* Nb5GeB2 (space group I4/mcm), (103) surface: r2SCAN surface energy 2.8 J/m²
* Ag2MgGeO4 (space group I-4, No. 82): r²SCAN's bands fitted to HSE06's (with spin-orbit coupling) band gap of the bands used, in HSE06 with spin-orbit coupling 1.92 eV
* BeRh2O4(121) surface (space group Pnma, No. 62): r2SCAN surface energy 2.1 J/m²
* V2GaN (space group P6_3/mmc, No. 194): G0W0@r²SCAN lifetime of electrons at 2 eV by G0W0 2.6 fs, inelastic mean free path of electrons at 2 eV by G0W0 0.47 nm, inelastic mean free path of electrons at 5 eV by G0W0 0.6 nm, lifetime of holes at 2 eV by G0W0 4.2 fs, inelastic mean free path of holes at 2 eV by G0W0 1.1 nm
* Li2Ba3Pb5 (space group Immm): r²SCAN, with independent particles film's extinction coefficient k at 365 nm 2.75, film's refractive index n at 365 nm 1.90
* Bi3(TeO6)(BO3) (space group P6_3, No. 173), gap: own: r²SCAN, with independent particles highest principal long-wave refractive index 2.23, energy of the single oscillator that stands for its dispersion 6.7 eV
* orthorhombic CuS (space group Cmcm, No. 63): r²SCAN+rVV10 density 4.81 g/cm³, energy above competing phases 7 meV/atom, cohesive energy 3.89 eV/atom, states at Fermi level 0.28 per eV per atom [experimental value: CuS (P63/mmc): cohesive energy 670.2 kJ/mol (298 K); CuS (covellite, P63/mmc): density 4.6 g/cm³]
* dolomite-type MgSn(BO3)2(10-17) surface: r2SCAN surface energy 1.1 J/m²
* ThTa2O7 (space group C2/m, No. 12): HSE06 computed least direct gap 4.27 eV
* KSc2F7 (space group Cmmm): HSE06, on the structure from r²SCAN, of the electrons alone, at long wavelengths birefringence in HSE06 0.027, refractive index in HSE06 1.477
* Zr5AlSn2 (space group I4/mcm): r2SCAN ratio of the second-greatest to the greatest of the three principal plasma energies 0.60, share of sunlight that a flat surface absorbs 47 %, transmittance of daylight through a film 10 nm thick 29 %, plasmonic quality −ε1/ε2 at 633 nm 0.00, reflectance at 633 nm 46 %, contrast of the reflectance between polarisations at 633 nm 5 points
* ordered SnTe0.5S0.5(100) surface (space group P2_1/m, No. 11): r2SCAN surface energy 0.1 J/m²
* CuCrSe2 (space group R3m, No. 160): r2SCAN shear modulus 37 GPa, Young's modulus 96 GPa
* CrVO4-type InPO4 (space group Cmcm, No. 63): B3LYP electronic permittivity 2.94, lowest optical vibration at Γ 90 cm⁻¹, highest vibration at Γ, with the longitudinal shift 1191 cm⁻¹
* Mg6VO8 (space group Fm-3m, No. 225): r²SCAN+U density 3.64 g/cm³, energy above competing phases 25 meV/atom
* MnPt12In3 (space group P4/mmm, No. 123): r2SCAN volume 16 Å³ per atom
* AuIn3O6 (space group P-1, No. 2): r2SCAN density 8.56 g/cm³, energy above competing phases 31 meV/atom, cohesive energy 4.17 eV/atom
* Sr2Ir2Ge (space group Immm, No. 71), start: r²SCAN: G0W0@r²SCAN lifetime of electrons at 2 eV by G0W0 4.4 fs, inelastic mean free path of electrons at 2 eV by G0W0 1.95 nm, lifetime of holes at 2 eV by G0W0 4.8 fs, inelastic mean free path of holes at 2 eV by G0W0 1.0 nm, inelastic mean free path of electrons at 5 eV by G0W0 0.7 nm
* Y4P3S (space group I4/mmm, No. 139): r²SCAN+rVV10 least plasma energy over polarisations 3.80 eV, ratio of the second-greatest to the greatest of the three principal plasma energies 1, share of sunlight that a flat surface absorbs 61 %, transmittance of daylight through a film 10 nm thick 53 %, plasmonic quality −ε1/ε2 at 1550 nm 4.06, reflectance at 1550 nm 90 %
* SrAl2O4(11-20) surface (space group P6_3, No. 173): r2SCAN surface energy 1.5 J/m²
* CsZnScTe3 (space group Cmcm, No. 63): r²SCAN+rVV10 shear modulus 17 GPa, Young's modulus 41 GPa
* MgCd2O3 (space group Cmc21), (310) surface: r2SCAN surface energy 1.1 J/m²
* Bi2Fe4O9 (space group Pbam, No. 55): r²SCAN+U largest atomic moment 3.95 μB, magnetisation 0.00 T, lead of parallel spins over the best other order -191 meV per magnetic atom [experimental value: ordered moment 3.73 μB (single crystal, for Fe, 15 K, single-crystal neutron diffraction)]
* Co3S8 (space group R-3): r2SCAN density 4.36 g/cm³, energy above competing phases 14 meV/atom, cohesive energy 3.80 eV/atom, states at Fermi level 0.18 per eV per atom
* Cu2MgSiSe2S2 (space group Pmn21), temperature: 600, bands: hse06, carriers: holes, doping: 19: strained cells' levels (r²SCAN, without spin-orbit coupling) holes' deformation potential 0.9 eV
* Sc2Ti2O7 (space group Fd-3m): G0W0@r²SCAN complexity factor of the electrons by G0W0 0.9, electron mass by G0W0, in the lightest direction 1.34 mₑ, electron mass by G0W0, in the heaviest direction 1.34 mₑ, assured complexity factor of the electrons by G0W0 0.9, assured density-of-states mass of the electrons by G0W0 1.24 mₑ
* HfTiN2 (space group R-3m): r2SCAN shear modulus 178 GPa, Young's modulus 439 GPa
* KPt2S3 (space group R-3m, No. 166): Boltzmann equation in the hybrid HSE06 share of the lattice thermal conductivity that is tunnelling between modes at 300 K by the Boltzmann equation in HSE06 4.75 %, ratio of the best direction's lattice thermal conductivity to the worst's at 300 K by the Boltzmann equation in HSE06 8.40, lattice thermal conductivity in HSE06 at 300 K in the worst direction 0.505 W/(m K), mean width of the phonons, as a share of their frequency, at 300 K by the Boltzmann equation in HSE06 1.59 %, mean lattice thermal conductivity at 300 K by the Boltzmann equation in HSE06 3.00 W/(m K)
* α-BiNbO4, temperature: 300: Boltzmann equation in PBEsol mean lattice thermal conductivity at 300 K by the Boltzmann equation in PBEsol 2.38 W/(m K), lattice thermal conductivity in its worst direction at 300 K by the Boltzmann equation in PBEsol 2.02 W/(m K), ratio of the best direction's lattice thermal conductivity to the worst's at 300 K by the Boltzmann equation in PBEsol 1.43, mean width of the phonons, as a share of their frequency, at 300 K by the Boltzmann equation in PBEsol 3.55 %, share of the lattice thermal conductivity that is tunnelling between modes at 300 K by the Boltzmann equation in PBEsol 21.37 %
* antiperovskite Mg3AsN (space group Pm-3m): HSE06 computed band gap 2.3 eV
* Co2Ge3O8 (space group Pmn21): r²SCAN+U shear modulus 70 GPa, Young's modulus 184 GPa
* PbS2 (space group R-3m): r²SCAN+rVV10 volume 24 Å³ per atom